First-principles data

1. Ta8CN7 (space group Pm), +1.5% uniaxial strain along [100]: GGA-PBEsol mean atomic volume 12.9 Å^3/atom
2. Cu2GaAlSe4 (space group I-4): GGA-PBE mean atomic volume 22.5 Å^3/atom
3. orthorhombic Ca3Mn2O7 (space group #36), +3% uniaxial strain along [001]: GGA-PBEsol mean atomic volume 11.1 Å^3/atom; vs observed: unstrained Ca3Mn2O7 (Cmc21): volume 11.10 Å³/atom (298 K, diffraction)
4. Ag2PbO2 (space group C2/c): GGA-PBE mean atomic volume 18.7 Å^3/atom; vs observed: volume 17.30 Å³/atom (diffraction)
5. L10 CoFe (space group #123), at 7.5 GPa: MEAM (force field) mean atomic volume 11.3 Å^3/atom; vs observed: CoFe (Pm-3m) at ambient pressure: volume 11.66 Å³/atom (diffraction)
6. H6MgTl2Zn (space group #225), +1.6% biaxial strain in the (110) plane: GGA-PBEsol mean atomic volume 12.2 Å^3/atom
7. GeO4Ti (space group #216): BLYP mean atomic volume 23.8 Å^3/atom
8. ordered Sc0.8In0.2N (space group #166), -0.5% uniaxial strain along [11-20]: PET-OMAD-S (machine-learned potential) mean atomic volume 11.4 Å^3/atom
9. Pb2Se2SnTe (space group #107), -1.5% uniaxial strain along [100]: GGA-PBEsol mean atomic volume 29.4 Å^3/atom
10. Ca2Ge3H2Zn (space group #6): GGA-PBEsol mean atomic volume 17.5 Å^3/atom
11. MoPI (space group P-6m2), at 1.5 GPa: PBE+D3(BJ) mean atomic volume 19.5 Å^3/atom
12. CdHg2Mg3Te6 (space group #6): SevenNet-l3i5 (machine-learned potential) mean atomic volume 35.8 Å^3/atom
13. Sc3InN4 (space group I4/mmm), +1% biaxial strain in the (001) plane: PET-MAD-S 1.6 (machine-learned potential) mean atomic volume 11.8 Å^3/atom
14. Ni2PdPt (space group #12): SevenNet-0 (machine-learned potential) mean atomic volume 13.5 Å^3/atom
15. NiPtS2 (space group #160): PBE+D3(BJ) mean atomic volume 15.8 Å^3/atom
16. BeCdNF (space group P3m1), at 5 GPa: GGA-PBE mean atomic volume 13.8 Å^3/atom
17. Ge3Si2Sn (space group #8), Cm order: PET-OMat-S (machine-learned potential) mean atomic volume 24.4 Å^3/atom
18. NbAs2 (space group C2/m), +0.5% uniaxial strain along [100]: GGA-PBEsol mean atomic volume 17.8 Å^3/atom; vs observed: unstrained NbAs2 (C2/m): volume 18.01 Å³/atom (295 K, diffraction)
19. reidite (ZrSiO4) (space group I41/a), -0.5% biaxial strain in the (001) plane: GGA-PBE mean atomic volume 10.0 Å^3/atom; vs observed: unstrained ZrSiO4 (I41/a): volume 10.09 Å³/atom (diffraction)
20. β′-AgZn (space group Pm-3m), -0.75% biaxial strain in the (001) plane: GGA-PBE mean atomic volume 16.3 Å^3/atom; vs observed: unstrained AgZn (Pm-3m): volume 15.72 Å³/atom (diffraction)
21. Cd3S4Se2Zn3 (space group #156): PET-OMAD-S (machine-learned potential) mean atomic volume 23.0 Å^3/atom
22. rhombohedral BiFeO3 (space group #161), +3% biaxial strain in the (0001) plane: CHGNet 0.3.0 (machine-learned potential) mean atomic volume 13.3 Å^3/atom; vs observed: unstrained BiFeO3 (R3c): volume 12.40 Å³/atom (10 K, diffraction)
23. CsLiI2 (space group P-3m1): MACE-MPA-0 (machine-learned potential) mean atomic volume 41.5 Å^3/atom
24. Fe5Co4Ni (space group R-3m): EAM (force field) mean atomic volume 11.4 Å^3/atom
25. GeO4Zr (space group #119), +3% biaxial strain in the (110) plane: DFT-LDA mean atomic volume 12.5 Å^3/atom; vs observed: unstrained GeO4Zr (I41/a): volume 10.41 Å³/atom (diffraction)
26. HfMgO6SrTi (space group #47): GGA-PBE mean atomic volume 12.8 Å^3/atom
27. NaLiTaNbO6 (space group R3), -0.75% biaxial strain in the (0001) plane: GGA-PBE mean atomic volume 11.6 Å^3/atom
28. Ga3In9S5Se6Te (space group #157), -3% biaxial strain in the (0001) plane: PET-OMAD-S+D3(BJ) (machine-learned potential) mean atomic volume 24.6 Å^3/atom
29. Cr3Li2O8Te (space group #186): PBE+U mean atomic volume 10.9 Å^3/atom
30. CaCu5-type LaNi5 (space group #191), +0.8% biaxial strain in the (0001) plane: GGA-PBEsol mean atomic volume 13.8 Å^3/atom; vs observed: unstrained LaNi5 (P6/mmm): volume 14.42 Å³/atom (diffraction)
31. Cr5N6Ta (space group #12): MACE-MPA-0 (machine-learned potential) mean atomic volume 8.8 Å^3/atom
32. delafossite AgCoO2 (space group #166): MACE-MPA-0+D3(BJ) (machine-learned potential) mean atomic volume 10.7 Å^3/atom